Calculated properties

Gd₂Mo₂O₇ (No. 12) by HSE06 → magnetic moment 1.3 μ_B/atom [lab value: Gd2Mo2O7 (cubic pyrochlore, Fd-3m): saturation moment per atom 1.436 μB (powder, 2.5 K, magnetisation)]
Ta₃WAs₄ (No. 6) by LDA → mean density of states in a window of roughly ±0.4 eV centred on EF 0.399 states/eV per atom
RhAl₂Cu₂ (No. 83), (001)-plane biaxial strain: -1.5%, cell clamped out of plane by PBEsol → average nearest-neighbor distance ⟨dNN⟩ 2.523 Å, shortest Cu nearest-neighbour distance 2.505 Å, maximum first-shell Cu–neighbour separation r_max 2.811 Å
LaFeSi3 (I4mm) by SCAN → mean density of states in a window of roughly ±0.2 eV centred on EF 0.436 states/eV per atom
Pt3Ni5Ge3Si5 (Cm), at 3 GPa by PET-OMat-S (machine-learned potential) → atomic volume 14 Å³ per atom
Ac₂HfN₂Se₂ (No. 139) by revPBE0 → photon energy at which the absorption coefficient reaches 10 μm⁻¹ 3.894 eV, reflectivity at 589 nm 20.82 %, n at 589 nm 2.679, imaginary refractive index (589 nm) 0.000, n at 193 nm 2.996, imaginary refractive index (193 nm) 1.390
LaTaO₄ (No. 141) by r²SCAN → bulk modulus B 120 GPa
Zr₃PtNiAgAl₃ (No. 174) by HSE06 → formation enthalpy -0.7 eV atom⁻¹
WMoCr₂C₂ (No. 6) by rMS-RPBEl → formation enthalpy 0.0 eV atom⁻¹
CrHfF₆ (No. 139), at a pressure of 3 GPa by N12 → magnetic moment 0.5 μ_B/atom
PbTe (No. 194) by TASK → calculated minimum direct band gap 1.090 eV [lab value: PbTe (rocksalt, Fm-3m): smallest direct gap 0.32 eV (300 K, direct)]
MoWIr4Cd2 (P4/mmm) by PET-OMat-S (machine-learned potential) (remark: without LO-TO splitting) → highest-frequency Γ mode without LO–TO splitting 217 cm⁻¹
LaZrNO₂ (No. 24) by HSE06@PBE → calculated minimum direct band gap 3.914 eV [lab value: LaZrNO2 (Pnma): band gap 2.8 eV]
TaNi2Mo8 (C2/m) by SevenNet-l3i5 (machine-learned potential) → lowest q = 0 optical phonon frequency ν_opt (minus sign if imaginary) 86.17 cm⁻¹
PdCu2Ag (P4/mmm) by HSE06 → formation enthalpy -0.1 eV atom⁻¹
C₁₆H₂₂Br₆F₂N₂Sn (No. 2) by r2SCAN+D3(BJ) → formation enthalpy -0.4 eV atom⁻¹
ZrNi₃Si₂ (No. 12) by r2SCAN-L (remark: doubtful: it includes the strain energy of another functional's geometry) → formation enthalpy -0.7 eV atom⁻¹
TiMoSe₄ (No. 10) by rev-vdW-DF2 → formation enthalpy -0.8 eV atom⁻¹
Zr₃PbC (No. 63), ε_biax = +0.8% in the (010) plane by PET-OMat-S (machine-learned potential) → elastic strain energy 1.205 meV atom⁻¹, mean biaxial stress (tension positive) 1.281 GPa
Cu₃AlTe₄ (No. 121), +1% [001] uniaxial strain by r²SCAN → atomic volume 26 Å³ per atom
Al₇N₂P₂As₃ (No. 8) by RS-DDH → calculated minimum direct band gap 1.643 eV
Ga₈TeSe₄S₃ (No. 156), ε_biax = -0.8% in the (0001) plane by GW (G0W0@r2SCAN) → calculated Eg 1.4 eV
NaHSe (No. 11) by rev-vdW-DF2 → atomic volume 19 Å³ per atom
Fe₆InSb (No. 123), ε_biax = +1.2% in the (001) plane by PBEsol → calculated Eg 0.0 eV
HfMnAu₆ (No. 12), +2.4% [010] uniaxial strain by r²SCAN → magnetic moment 0.6 μ_B/atom
ScMnCu₂ (No. 123) by MACE-MPA-0 (machine-learned potential) (remark: doubtful: it relaxed to a cell whose proportions differ from the given one's by over 8%) → atomic volume 15 Å³ per atom
Hf₅CrMn₆ (No. 71) by PBEsol (remark: doubtful) → mean density of states in a window of roughly ±0.4 eV centred on EF 0.987 states/eV per atom, near-EF spin polarization -42.40 %, largest local magnetic moment (spin contribution) 1.165 Bohr magnetons
Hg3STe2 (Imm2) by LAK → atomic volume 34 Å³ per atom
Cu4MnNiGe2S8 (Amm2) by PBEsol → atomic volume 18 Å³ per atom
Ga₂O₃ (No. 62) by LDA → calculated Eg 1.3 eV [lab value: Ga2O3 (β, C2/m): band gap 4.85 eV (approximate)]
Zr₃Ir₂RhGa₃ (No. 189) by HSE06 → calculated Eg 0.0 eV
LaCe2In2 (Imm2), +1.6% uniaxial strain along [100] by r²SCAN → magnetic moment 0.4 μ_B/atom